First-principles data

tetragonal Cd2ZnSe2Te [I-4m2, no. 119] | AM05 (remark: without LO-TO splitting) | highest zone-center phonon frequency 201 cm-1
AgCd2GaO4 [Aem2] | DFT-PBEsol | reflectance at 589 nm 14.02 % | refractive index at 589 nm 2.009 | extinction coefficient at 589 nm 0.541 | refractive index at 193 nm 1.913 | extinction coefficient at 193 nm 0.757
Ca2Al2Te5 [P-3m1], +1.6% biaxial strain in the (0001) plane | HSE06+D3 | volume 33.7 Å³/atom
tetragonal Nb2VPt [P4_2/mmc, no. 131], spins alternating (001) planes | DFT-HSE06 | computed band gap 0.00 eV
trigonal ZrMoSi2C4 [P3m1, no. 156] | mBEEF | formation energy 0.15 eV/atom
monoclinic Ag3Cd2BiO6 [C2/m, no. 12] | DFT-HSE06 | volume 15.8 Å³/atom
monoclinic TeSe2 [P2_1, no. 4] | HSE06+D3(BJ) | computed smallest direct gap 1.714 eV
orthorhombic Pd4Cu3Ga [Fmmm, no. 69] | DFT (LDA) | density of states within about 0.4 eV of the Fermi level 0.257 states/eV per atom
tetragonal YSc2InC [P4/mmm, no. 123] | DFT-PBEsol (remark: without LO-TO splitting) | highest zone-center phonon frequency 450 cm-1
hexagonal Cu2Ag [P6_3/mmc, no. 194] | DFT-r2SCAN | formation energy 0.20 eV/atom
Hf2InC MAX phase | DFT-PBEsol | volume 17.2 Å³/atom
orthorhombic VCr2B4 [Immm, no. 71] | DFT-PBEsol | volume 7.9 Å³/atom
monoclinic La4FeCuCo2Ge8 [Cm, no. 8], at 5 GPa | DFT-PBEsol | volume 18.1 Å³/atom
AgScSeS [R3m] | DFT-HSE06 | formation energy -1.33 eV/atom
monoclinic Ag2CuIn4 [C2/m, no. 12], at 1 GPa | DFT-PBEsol | volume 20.2 Å³/atom
tetragonal CdPtPd2 [P4/mmm, no. 123] | PET-OMat-S (machine-learned potential) | bulk modulus 152 GPa
tetragonal Y2SeO6 [I-42m, no. 121], on the lattice of Y2SO6 | DFT-HSE06 | mean distance to the nearest neighbour 1.884 Å | mean distance from the Se site to its 4 nearest neighbours 1.614 Å
hexagonal TiCoGe [P-62m, no. 189], at 10 GPa | DFT-r2SCAN | volume 12.9 Å³/atom
tetragonal PbSn4Se5 [I4/m, no. 87] | DFT-PBEsol | density 6.671 g/cm³ | mean distance to the nearest neighbour 2.965 Å | lattice constant a 9.468 Å | lattice constant c 5.980 Å | mean distance from the Se site to its 6 nearest neighbours 2.993 Å
monoclinic CaMg3Ge8O20 [Pm, no. 6] | DFT-r2SCAN (remark: doubtful) | hole mass (harmonic mean over directions) 2.632 m_e
cubic Hf3TaN [Pm-3m, no. 221] | DFT-PBEsol | bulk modulus 183 GPa
CaCu5-type LaNi5 [P6/mmm, no. 191] | BEEF-vdW | volume 14.6 Å³/atom; vs observed: volume 14.46 Å³/atom (diffraction)
orthorhombic O [Cmcm, no. 63] | DSH | computed band gap 2.98 eV
monoclinic Co2IrPd [P2_1/m, no. 11] | PET-OMat-S (machine-learned potential) | volume 13.1 Å³/atom
orthorhombic Sr3SnTe4 [Pmm2, no. 25] | DFT-HSE06 | computed band gap 1.29 eV
monoclinic WMo2S3Se3 [Cm, no. 8] | rVV10 | volume 20.0 Å³/atom
orthorhombic Ti4GeN2 [Cmcm, no. 63], +3% uniaxial strain along [100], other dimensions held | DFT-r2SCAN | mean distance to the nearest neighbour 2.161 Å | shortest distance from Ti to its first shell of neighbours 2.066 Å | longest distance from Ti to its first shell of neighbours 2.240 Å
monoclinic Pd4AuIn [C2/m, no. 12], -1.6% biaxial strain in the (001) plane | DFT (LDA) | computed band gap 0.00 eV
orthorhombic AgAlSe2 [Pna2_1, no. 33] | DD-RSH-CAM | computed smallest direct gap 2.998 eV; vs observed: AgAlSe2 (chalcopyrite, I-42d): band gap 2.55 eV
orthorhombic Mg5Ir6Al [Immm, no. 71] | AM05 | density of states within about 0.4 eV of the Fermi level 0.715 states/eV per atom
hexagonal Ta6FeAl2 [P-62m, no. 189] | SOGGA | density of states within about 0.2 eV of the Fermi level 0.646 states/eV per atom
trigonal CoCu5Al4 [P3m1, no. 156] | DFT-HSE06 (remark: doubtful: the run may have ended in a false, metastable or unconverged electronic or spin state) | net magnetic moment 0.21 μB/atom